Simulation summary

* Li7Y3Ag2P6 (P31m): r2SCAN+rVV10 calculated density 4.03 g/cm³, cohesive energy (E$_{coh}$) 3.92 eV per atom
* SnCaF$_{6}$ (R$\bar{3}$, no. 148): r2SCAN meta-GGA average volume per atom 17.1 Å³ per atom
* MnV4N5 (C2): r2SCAN meta-GGA calculated density 6.42 g/cm³, cohesive energy (E$_{coh}$) 5.71 eV per atom, Fermi-level density of states 0.178 per eV per atom
* SnCl$_{2}$ (Pm, no. 6): r2SCAN+rVV10 net magnetic moment μ 0.00 μ_B/atom
* Th$_{2}$BiN$_{2}$ (I4/mmm, no. 139): r2SCAN meta-GGA net magnetic moment μ 0.00 μ_B/atom
* Al$_{2}$Ga$_{2}$Ca (I4/mmm, no. 139): GGA-PBE net magnetic moment μ 0.00 μ_B/atom
* AuLi$_{3}$S$_{2}$ (Ibam, no. 72): r2SCAN meta-GGA average volume per atom 17.1 Å³ per atom [experiment: volume 17.04 Å³/atom (153 K, diffraction)]
* perovskite VKF$_{3}$ (Pm$\bar{3}$m, no. 221): PBE0 heat of formation -3.17 eV per atom